First-principles data

- MgZn3STe3 (#38), neutral S monovacancy (V_S), 32-atom supercell: HSE06 theoretical maximum bandgap in the neighbourhood of the Fermi energy 1.721 eV, theoretical energy of the lowest unoccupied state relative to the highest occupied state 1.721 eV
- RbTlC2O6 (#148), neutral Rb monovacancy (V_Rb), 40-atom supercell: r²SCAN theoretical maximum bandgap in the neighbourhood of the Fermi energy 2.193 eV, theoretical energy of the lowest unoccupied state relative to the highest occupied state 0.000 eV
- GdBi2O4Cl (P4/mmm): PBEsol theoretical maximum bandgap in the neighbourhood of the Fermi energy 0.773 eV, theoretical energy of the lowest unoccupied state relative to the highest occupied state 0.773 eV [measured: band gap = 2.34 eV (powder, diffuse reflectance)]
- LiLa2FeO6 (#148), substitutional Ti impurity at the Li site (Ti_Li), 1/4 substitution: HSE06 (remark: not the ground state) theoretical maximum bandgap in the neighbourhood of the Fermi energy 2.163 eV, theoretical energy of the lowest unoccupied state relative to the highest occupied state 2.163 eV, total spin magnetic moment of the cell 15 μ_B, largest local spin magnetic moment μ_spin 3.393 μ_B
- HfSnPtSe6, free-standing 2D crystal: HSE06 theoretical maximum bandgap in the neighbourhood of the Fermi energy 1.604 eV, theoretical energy of the lowest unoccupied state relative to the highest occupied state 1.604 eV
- Ge3N4 (#141), substitutional Bi impurity at the Ge site (Bi_Ge) (4-fold site), 1/12 substitution: DD-r2SCANH (remark: doubtful) theoretical maximum bandgap in the neighbourhood of the Fermi energy 0.995 eV, total spin magnetic moment of the cell 0.000 μ_B, largest local spin magnetic moment μ_spin 0.000 μ_B
- Rb2N3I (P4/mbm), Br substituting for I, 1 in 8: TPSSh theoretical maximum bandgap in the neighbourhood of the Fermi energy 4.881 eV, theoretical energy of the lowest unoccupied state relative to the highest occupied state 4.881 eV
- GeSi5 (P-6m2), neutral Si vacancy (site 4 of 5), 48-atom cell: DD-RSH-CAM (remark: doubtful: the cell, or its vacuum, may be too small for this result) theoretical maximum bandgap in the neighbourhood of the Fermi energy 0.744 eV, theoretical energy of the lowest unoccupied state relative to the highest occupied state 0.744 eV